Simulation summary

Ga4Al3As7 (space group R3m) | TM (remark: doubtful: it includes the strain energy of another functional's geometry) | energy of formation: -0.34 eV/atom
Ga2Al2As3Sb (space group Amm2, No. 38) | r2SCAN+SOC | energy of formation: -0.43 eV/atom
RbCs3H4Se4 (space group P1, No. 1) | MACE-MPA-0 (machine-learned potential) (remark: doubtful: it relaxed to a cell whose proportions differ from the given one's by over 8%) | energy of formation: -0.75 eV/atom
V2Sn2CGe3 (space group Pmm2, No. 25) | AM05 (remark: doubtful: it includes the strain energy of another functional's geometry) | energy of formation: 0.55 eV/atom
ZnPdY2O6 (space group R-3, No. 148) | MACE-MPA-0+D3(BJ) (machine-learned potential) | energy of formation: -2.32 eV/atom
La3Y2LuSb3Bi3 (space group Cm, No. 8) | MACE-MPA-0 (machine-learned potential) | energy of formation: -1.08 eV/atom
Ta2N (space group P-31m, No. 162) | hybrid DFT (HSE06) (remark: doubtful: it includes the strain energy of another functional's geometry) | energy of formation: -1.04 eV/atom; vs lab value: formation enthalpy = -270.7 kJ/mol (298.15 K, combustion bomb calorimetry)
FeReMn2B4 (space group Pm, No. 6) | DFT (PBEsol) | energy of formation: -0.44 eV/atom
GeAs2Te4 (space group R-3m, No. 166) | DFT (LDA) | energy of formation: -0.04 eV/atom
Sn3TaS5TeSe2 (space group Pm, No. 6) | optB88-vdW | energy of formation: -0.53 eV/atom
Te5Se3O18 (space group R3, No. 146) | DFT (LDA) (remark: doubtful: it includes the strain energy of another functional's geometry) | energy of formation: -1.17 eV/atom
MoGeSi (space group C2/c, No. 15) | PET-OMat-S (machine-learned potential) | energy of formation: -0.21 eV/atom
GaGe2Sb (space group I-42d, No. 122) | hybrid DFT (HSE06) | energy of formation: -0.01 eV/atom
Ga2AlK3Sb3H3 (space group Cm, No. 8) | MACE-MPA-0+D3(BJ) (machine-learned potential) | energy of formation: -0.36 eV/atom
α-AlF3 | PET-MAD-S 1.6 (machine-learned potential) | energy of formation: -3.88 eV/atom; vs lab value: formation enthalpy = -1510.4 kJ/mol (single crystal, 298.15 K, fluorine combustion calorimetry)
TaRb3Te2Po2 (space group Fmm2, No. 42) | WC | energy of formation: -0.66 eV/atom
Ga2ZnPdSr (space group I-4m2, No. 119) | r2SCAN+SOC | energy of formation: -0.56 eV/atom
InLaZn2Si (space group I4mm, No. 107) | SCAN (remark: doubtful: it includes the strain energy of another functional's geometry) | energy of formation: -0.44 eV/atom
AuCu2Zn (space group I-4m2) | TM | energy of formation: -0.12 eV/atom
Al2Mg3O6 (space group R3m, No. 160) | DFT (r2SCAN) | energy of formation: -2.99 eV/atom
HgCu2Zr (space group Fm-3m, No. 225) | RPA@r2SCAN | energy of formation: -0.20 eV/atom
YScCdAg (space group F-43m) | DFT (r2SCAN) | energy of formation: -0.32 eV/atom
GaAl3N2AsP (space group Cm, No. 8) | PET-OMat-S (machine-learned potential) | energy of formation: -0.56 eV/atom
Zr4S3Se2Te3 (space group P3m1, No. 156) | r2SCAN+rVV10 | energy of formation: -1.30 eV/atom